DFT results

Compound, Space group, Functional, Enthalpy of formation [eV atom⁻¹], experiment
PdSbI, P213, DFT (r2SCAN), -0.13, -
L12 ScAl3, Pm-3m, DFT (r2SCAN), -0.48, "formation enthalpy -174 kJ/mol (L12 ordered cubic, 300 K)"
MnH₃AsO₆, P6₃, r2SCAN+rVV10, -1.40, -
La₂AgN₂I₂, I4/mmm, r2SCAN+rVV10, -1.12, -
Th₃Be₂Si₃F, P6̄2m, DFT (r2SCAN), -1.10, -
CaMgGe, Pnma, r2SCAN+rVV10, -0.67, -
LiSi7S, P-3m1, r2SCAN+rVV10, -0.30, -
SnSe, Ama2, r2SCAN+rVV10, -0.46, "SnSe (Pnma): formation enthalpy -83.27 kJ/mol, or -0.4315 eV/atom (298 K, Knudsen effusion mass spectrometry)"